We ran LDA (VWN) on ordered Zr0.25Ti0.75N in #221 (+2% uniaxial strain along [001]) and found that its near-Fermi-level density of states (DOS, window half-width ≈ 0.2 eV) is 0.422 states/eV per atom.
When body-centered cubic rubidium is calculated with GGA-PBEsol, the average volume per atom is 86.0 Å³ per atom. Experiment gives Rb (Im-3m) a volume of 88.37 Å³/atom (77 K, diffraction).
We ran GGA-PBE on ScAlIn2N4 in P2/m (-1% biaxial strain in the (001) plane) and found that its theoretical minimum vertical band gap is 1.310 eV.
When Na4Cl3Br in I4/mmm is calculated with GGA-PBE, the frequency of the lowest Γ-point optical mode (negative values denote imaginary frequencies) is 71.24 cm^-1, the average high-frequency dielectric constant is 2.571, the mean long-wavelength refractive index is 1.603 and the extraordinary minus ordinary refractive index is 0.000.
When rutile VO2 in P42/mnm (-3.6% uniaxial strain along [001]) is calculated with GGA-PBE, the near-Fermi-level density of states (DOS, window half-width ≈ 0.2 eV) is 0.531 states/eV per atom, the spin polarization near the Fermi level is 74.10 %, the maximum local spin moment is 0.982 μ_B, the E_strain is 15.59 meV atom⁻¹ and the longitudinal stress in uniaxial tension (+) or compression (−) is -13.10 GPa.
When Hg2SrSi2 in #44 is calculated with SevenNet-l3i5 (machine-learned potential) (remark: without LO-TO splitting), the highest phonon wavenumber at q = 0 (without LO–TO splitting) is 305 cm^-1.
We ran PW91 on ordered NaTa0.5Nb0.5O3 in #148 (remark: doubtful: it includes the strain energy of another functional's geometry) and found that its enthalpy of formation is -2.68 eV per atom.
When Rh2GdAs2 in #129 is calculated with PBE+U, the total magnetic moment per atom is 1.43 μB/atom.
When WSTe in #164 is calculated with PBE+D3(BJ), the theoretical bandgap energy is 0.25 eV.
When Cu4S3Se in P3m1 is calculated with GGA-PBE, the near-Fermi-level density of states (DOS, window half-width ≈ 0.4 eV) is 0.819 states/eV per atom.
When TaPb2ScO6 in #38 is calculated with r²SCAN, the hole effective mass (harmonic mean over directions) is 0.613 m0.
We ran GGA-PBE on Ba2CoS2Br2 in I4/mmm (spins alternating (001) planes) and found that its theoretical bandgap energy is 0.00 eV.
When AlScIn2O6 in #8 (-3% uniaxial strain along [100]) is calculated with GGA-PBE, the average volume per atom is 12.2 Å³ per atom.
When ordered Ga0.25Al0.75N in #6 (+3.6% uniaxial strain along [100]) is calculated with GGA-PBEsol, the average volume per atom is 10.9 Å³ per atom.
We ran PBEsol+D3(BJ) on Zn2Cd4SeTe5 in Pmm2 and found that its average volume per atom is 29.7 Å³ per atom.
We ran DFT-LDA on SnCdTe2 in #99 and found that its near-Fermi-level density of states (DOS, window half-width ≈ 0.2 eV) is 0.404 states/eV per atom.
We ran GGA-PBEsol on wurtzite mercury telluride in #186 (+1.5% biaxial strain in the (11-20) plane) and found that its average volume per atom is 36.2 Å³ per atom. In experiments on unstrained HgTe (F-43m), the volume is 33.85 Å³/atom (diffraction).
When Zn3CuNi2 in #123 (-1% biaxial strain in the (110) plane) is calculated with GGA-PBEsol, the strain along the (110) plane normal is 0.962 %.
When Cr3VSi4 in #146 (+2.4% biaxial strain in the (0001) plane) is calculated with GGA-PBEsol, the cell length a is 6.616 Å, the cell parameter along the c axis is 7.859 Å, the ρ_calc is 5.338 g/cm³, the avg. NN distance rNN is 2.331 Å, the minimum first-shell distance around Si is 2.320 Å and the d_max from Si to its first coordination shell is 2.938 Å.
When cadmium telluride (CdTe) in #181 is calculated with GGA-PBEsol, the Hill shear modulus is 17.33 GPa, the polycrystalline Young's modulus (Hill) is 46.34 GPa, the ν (Hill average) is 0.337, the longitudinal sound velocity vl (polycrystalline) is 3.277 km s⁻¹, the vt (polycrystal) is 1.625 km s⁻¹ and the Debye characteristic temperature from elastic data is 174.1 K. Experiment gives CdTe (F-43m) a shear modulus of 14.2 GPa, a Young's modulus of 38.1 GPa (literature aggregate value) and a longitudinal speed of sound of 3.08 km/s. Experiment gives CdTe (sphalerite, F-43m) a Debye temperature of 163 K (0 K). Experiment gives CdTe (zincblende, F-43m) a Poisson's ratio of 0.41 and a transverse speed of sound of 1.7 km/s (300 K).
We ran HSE06@PBE on LiSbHf2O6 in #121 (at 8 GPa) and found that its theoretical minimum vertical band gap is 2.705 eV.
When boron nitride (BN) in #42 (-2% uniaxial strain along [010]) is calculated with rev-vdW-DF2, the frequency of the lowest Γ-point optical mode (negative values denote imaginary frequencies) is 740.4 cm^-1.
We ran revPBE on cubic yttrium oxide in #206 and found that its theoretical bandgap energy is 4.28 eV. Experimentally, it has an optical gap of 5.61 eV (polycrystal, Tauc analysis of the UV absorption edge).
We ran GGA-PBE on Ag2SrSi2 in #139 and found that its cell length a is 4.418 Å, its cell parameter along the c axis is 10.52 Å, its ρ_calc is 5.816 g/cm³, its avg. NN distance rNN is 2.663 Å, its minimum first-shell distance around Ag is 2.647 Å and its d_max from Ag to its first coordination shell is 2.647 Å. Measurements on it find a = 4.383, c = 10.464 Å (X-ray powder diffraction) and a density of 5.94 g/cm³ (ThCr2Si2 type, X-ray density, X-ray diffraction).